According to PET-OMat-S (machine-learned potential), ZrTi4N5 (space group R-3m) has a Hill shear modulus of 148.2 GPa, a modulus of elasticity (Hill average) of 374.2 GPa, an elastic tensor component C11 of 447.8 GPa, an elastic tensor component C12 of 156.9 GPa, an elastic tensor component C13 of 180.0 GPa and an elastic tensor component C33 of 434.1 GPa.
At the PET-OMat-S (machine-learned potential) level, Ta2TiCrO8 (space group Imm2) shows a Hill shear modulus of 88.82 GPa and a modulus of elasticity (Hill average) of 229.5 GPa.
Measurements on GaAs (F-43m) find a shear modulus of 47 GPa (polycrystal, 298 K), a Young's modulus of 116 GPa, a C11 of 118.8 GPa (single crystal, 300 K), a C12 of 53.2 GPa and a C44 of 59.44 GPa (zincblende, single crystal, 298 K, adiabatic). According to PBE+D3(BJ), zinc-blende GaAs (space group F-43m) has a Hill shear modulus of 41.33 GPa, a modulus of elasticity (Hill average) of 103.5 GPa, an elastic tensor component C11 of 107.2 GPa, an elastic tensor component C12 of 50.45 GPa and an elastic tensor component C44 of 53.17 GPa.
In experiments on InAs (F-43m), the shear modulus is 29.5 GPa (isotropic average of measured elastic constants) and the Young's modulus is 74 GPa. At the DFT (PBE) level, wurtzite indium arsenide shows a Hill shear modulus of 24.15 GPa, a modulus of elasticity (Hill average) of 62.09 GPa, an elastic tensor component C11 of 83.03 GPa, an elastic tensor component C12 of 35.44 GPa, an elastic tensor component C13 of 25.11 GPa and an elastic tensor component C33 of 97.23 GPa.
According to PET-OMat-S (machine-learned potential), Fe4SeTe3 (space group P-6m2) has a Hill shear modulus of 22.23 GPa, a modulus of elasticity (Hill average) of 53.66 GPa, an elastic tensor component C11 of 72.79 GPa, an elastic tensor component C12 of 26.67 GPa, an elastic tensor component C13 of 4.93 GPa and an elastic tensor component C33 of 61.39 GPa.
According to PET-OMAD-S (machine-learned potential), ordered Ta0.5Nb0.5N (space group Amm2) (Amm2 ordering, 58% unlike pairs) has a Hill shear modulus of 195.6 GPa, a modulus of elasticity (Hill average) of 484.0 GPa, a Hill-averaged Poisson ratio of 0.237, a polycrystalline P-wave velocity of 6.949 km s⁻¹, a speed of sound (shear waves, polycrystal) of 4.079 km s⁻¹ and a Debye temperature from elastic constants of 611.7 K.
At the DFT (PBE) level, InGaSb2 (space group P3m1) (remark: doubtful) shows a Hill shear modulus of 22.43 GPa, a modulus of elasticity (Hill average) of 56.57 GPa, an elastic tensor component C11 of 71.34 GPa, an elastic tensor component C12 of 26.06 GPa, an elastic tensor component C13 of 18.53 GPa and an elastic tensor component C33 of 86.98 GPa.
At the MACE-MPA-0 (machine-learned potential) level, PtNiGeSi (space group Pmn21) shows a Hill shear modulus of 55.80 GPa and a modulus of elasticity (Hill average) of 149.0 GPa.